## zincochromite (ZnCr2O4)
PBEsol results
remark: not the ground state; without LO-TO splitting
ω_max(Γ): 660 cm^-1
experiment: highest zone-centre phonon = 692 cm⁻¹ (cubic spinel, single crystal, Raman scattering)

## Ti2TaCo3 [P4/mmm]
SevenNet-l3i5 (machine-learned potential) results
remark: without LO-TO splitting
ω_max(Γ): 179 cm^-1

## cubic TiS2 [Fd-3m], under an applied pressure of 8 GPa
PBE results
remark: without LO-TO splitting
ω_max(Γ): 409 cm^-1

## CrMnO4 [Cmmm]
SevenNet-0 (machine-learned potential) results
remark: without LO-TO splitting
ω_max(Γ): 639 cm^-1

## CaCd2As2 [P-3m1]
SevenNet-0 (machine-learned potential) results
remark: without LO-TO splitting
ω_max(Γ): 160 cm^-1

## Hg2CdSeTe2 [I-4m2]
Stillinger-Weber (force field) results
remark: without LO-TO splitting
ω_max(Γ): 203 cm^-1

## SnIn2GeO6 [R3]
SevenNet-l3i5 (machine-learned potential) results
remark: without LO-TO splitting
ω_max(Γ): 578 cm^-1

## La2ScAlO6 [P4/mmm]
SevenNet-0 (machine-learned potential) results
remark: without LO-TO splitting
ω_max(Γ): 726 cm^-1

## LaAlH6 [R-3m], (0001)-plane biaxial strain: +1%
PBEsol results
remark: without LO-TO splitting
ω_max(Γ): 1599 cm^-1

## Ge5Si [Imm2], (001)-plane biaxial strain: +1.5%
GFN1-xTB (tight binding) results
remark: without LO-TO splitting
ω_max(Γ): 302 cm^-1

## TaNb2C3 [Immm], under biaxial strain of +2% in the (001) plane, other dimensions fixed
r2SCAN results
remark: without LO-TO splitting
ω_max(Γ): 616 cm^-1

## Cd2AsCl [P3m1]
PW91 results
remark: without LO-TO splitting
ω_max(Γ): 198 cm^-1

## β-SnSe [Cmcm], +1% biaxial strain in the (010) plane
LDA results
remark: without LO-TO splitting
ω_max(Γ): 171 cm^-1

## alpha-CsCl, under biaxial strain of +1.5% in the (110) plane, other dimensions fixed
PBE results
remark: without LO-TO splitting
ω_max(Γ): 71 cm^-1
experiment: CsCl (Pm-3m): highest zone-centre phonon = 101 cm⁻¹ (film, far-infrared transmission)

## ordered Mg0.5Zn0.5O [R-3m]
PBEsol results
remark: without LO-TO splitting
ω_max(Γ): 535 cm^-1

## RbAu3Se2 [P-3m1], +1.5% uniaxial strain along [0001]
PBE results
remark: without LO-TO splitting
ω_max(Γ): 234 cm^-1

## MgZrO3 [Amm2]
LDA results
remark: without LO-TO splitting
ω_max(Γ): 720 cm^-1

## TiMoCoPt [F-43m]
EAM (force field) results
remark: not the ground state; without LO-TO splitting
ω_max(Γ): 254 cm^-1

## CsCl-type NiAl, (110)-plane biaxial strain: -1.6%
PBEsol results
remark: without LO-TO splitting
ω_max(Γ): 336 cm^-1

## ZrSe2, sheet, +2.4% uniaxial strain along a shortest lattice vector
GFN1-xTB (tight binding) results
remark: without LO-TO splitting
ω_max(Γ): 203 cm^-1

## CoAl2 [I4/mmm]
LDA results
remark: without LO-TO splitting
ω_max(Γ): 476 cm^-1

## TiWAl2 [Pmmm]
PET-OMat-S (machine-learned potential) results
remark: without LO-TO splitting
ω_max(Γ): 352 cm^-1

## HfSiC2 [P3m1]
PET-OMat-S (machine-learned potential) results
remark: without LO-TO splitting
ω_max(Γ): 827 cm^-1

## Al3As2Sb [I-4m2], (001)-plane biaxial strain: +2%
r2SCAN results
remark: without LO-TO splitting
ω_max(Γ): 362 cm^-1

## In2TeSe, sheet
PBEsol results
remark: without LO-TO splitting
ω_max(Γ): 214 cm^-1

## 2H-WSe2 [P63/mmc], +1.6% uniaxial strain along [1-100], other dimensions held
MACE-MPA-0+D3(BJ) (machine-learned potential) results
remark: without LO-TO splitting
ω_max(Γ): 296 cm^-1
experiment: unstrained WSe2 (P63/mmc): highest zone-centre phonon = 310 cm⁻¹ (resonant Raman scattering)

## Pb3HgTe4 [R3m]
SevenNet-0 (machine-learned potential) results
remark: without LO-TO splitting
ω_max(Γ): 127 cm^-1

## TiSiC2 [P3m1], +1% biaxial strain in the (0001) plane
LDA results
remark: without LO-TO splitting
ω_max(Γ): 729 cm^-1

## Li2LuCl5 [I4/m]
SevenNet-l3i5 (machine-learned potential) results
remark: without LO-TO splitting
ω_max(Γ): 499 cm^-1

## RuNi2Ge [Fm-3m]
SevenNet-l3i5 (machine-learned potential) results
remark: without LO-TO splitting
ω_max(Γ): 166 cm^-1

## diamond-cubic Ge [Fd-3m]
PBEsol results
remark: without LO-TO splitting
ω_max(Γ): 286 cm^-1
experiment: highest zone-centre phonon = 301 cm⁻¹ (Raman spectroscopy)

## CoNiPBr [P3m1]
PET-OMat-S (machine-learned potential) results
remark: without LO-TO splitting
ω_max(Γ): 371 cm^-1